First-principles data

LDA (VWN) predicts that a sheet of MoPtS4 has a calculated VBM–CBM gap of 0.0 eV.
rev-vdW-DF2 gives Sn2FeNbO6 (space group Pmm2) (-1.6% uniaxial strain along [010]) a volume per atom of 14 Å^3/atom.
GFN1-xTB (tight binding) predicts that IrRu₃O₈ (space group P2/m, No. 10) has a Hill shear modulus of 70.33 GPa and an aggregate Young's modulus Y (VRH) of 185.5 GPa.
LDA predicts that BaBrI (space group P3m1, No. 156) has a Hill shear modulus of 5.72 GPa, an aggregate Young's modulus Y (VRH) of 15.41 GPa, an elastic constant C11 of 36.42 GPa, an elastic constant C12 of 15.60 GPa and an elastic constant C13 of 14.56 GPa.
HSE06 gives ordered CsI₀.₇₅Br₀.₂₅ (space group Im3̄m, No. 229) (at 3 GPa) a calculated VBM–CBM gap of 4.8 eV.
PBEsol predicts that Sn₂CuAgNi₄ (space group P4/mmm, No. 123) (-1% uniaxial strain along [100]) has a calculated VBM–CBM gap of 0.0 eV.
In the lab, unstrained Se (P3121) shows a volume of 26.10 Å³/atom (diffraction). PBE+D4 predicts that trigonal selenium (space group P3₂21, No. 154) (+1.6% uniaxial strain along [11-20]) has a volume per atom of 25 Å^3/atom.
r2SCAN gives cubic perovskite CsCdF3 (space group Pm-3m) (-2.4% biaxial strain in the (001) plane) a volume per atom of 18 Å^3/atom.
PBEsol predicts that Ni₄CoSi₁₀ (space group R3̄m, No. 166) has an electronic density of states near the Fermi level (within about 0.4 eV) of 0.230 states/eV per atom.
LDA predicts that AuCu3-type In₃Sc (space group Pm3̄m, No. 221) (-3.6% uniaxial strain along [111], other dimensions held) (remark: doubtful) has a mean Fermi speed of 5.681 10⁵ m/s.
rSCAN gives NiZr₇Si₈ (space group Pm, No. 6) (on the lattice of Ti7NiSi8) an electronic density of states near the Fermi level (within about 0.4 eV) of 0.422 states/eV per atom.
HSE06@PBE predicts that ordered MgSe₀.₂₅Te₀.₇₅ (space group P3m1, No. 156) has a calculated VBM–CBM gap of 2.7 eV.
SevenNet-l3i5 (machine-learned potential) predicts that Pb₂Cd₂NiAu (space group F222, No. 22) (remark: without LO-TO splitting) has a highest optical phonon frequency at Γ of 181 cm^-1.
LDA predicts that LuLaCs₂S₄ (space group C2/m, No. 12) has a calculated VBM–CBM gap of 2.0 eV.
PBEsol gives WSnO₅ (space group Pmm2, No. 25) (at 8 GPa) an electronic density of states near the Fermi level (within about 0.4 eV) of 0.128 states/eV per atom.
PBE gives Tl₂Te₅ (space group I4/m, No. 87) a volume per atom of 38 Å^3/atom.
PBEsol gives TaNbCo6 (space group P4/mmm) (+1% uniaxial strain along [100]) a c-axis lattice parameter of 7.147 Å, a density of 11.26 g/cc, an average nearest-neighbor distance of 2.526 Å, a distance from tantalum to the closest atom in its first coordination shell of 2.529 Å, a longest Ta–neighbour distance in the first coordination sphere of 2.545 Å and a ⟨ε⊥⟩ of -0.312 %.
r2SCAN gives PZT 50/50 (space group Fm3̄m, No. 225) (at 2.5 GPa) a density of 8.248 g/cc, an average nearest-neighbor distance of 2.145 Å and a shortest Pb–X distance (X any atom) of 2.849 Å.
r2SCAN gives PtTiS₂Se₂ (space group P2/m, No. 10) (remark: doubtful: the gap is so narrow that the bands may be inverted) an electron band mass of 0.77 mₑ.
LDA gives manganese(II) sulfide (space group P6₃/mmc, No. 194) a net magnetization of 0.0 μB per atom.
r2SCAN predicts that TiSi₂O₆ (space group C222, No. 21) (-2.4% uniaxial strain along [010], other dimensions held) has a calculated VBM–CBM gap of 4.7 eV.
PBE gives TiNb5C3N3 (space group Cm) (-1.6% biaxial strain in the (010) plane) an a of 13.43 Å, a lattice constant b of 3.166 Å, a c-axis lattice parameter of 6.191 Å, a density of 7.654 g/cc, an average nearest-neighbor distance of 2.155 Å and a distance from niobium to the closest atom in its first coordination shell of 2.111 Å.
PBE gives ZrTaCSi (space group R3m) (at 6 GPa) an a of 3.190 Å, a c-axis lattice parameter of 19.93 Å, a density of 8.858 g/cc, an average nearest-neighbor distance of 2.336 Å, a distance from carbon to the closest atom in its first coordination shell of 2.180 Å and a longest C–neighbour distance in the first coordination sphere of 2.274 Å.
r2SCAN+D3(BJ) predicts that HgPbCs₂Br₆ (space group P4/mmm, No. 123) (remark: doubtful: it includes the strain energy of another functional's geometry) has a heat of formation of -1.5 eV per atom.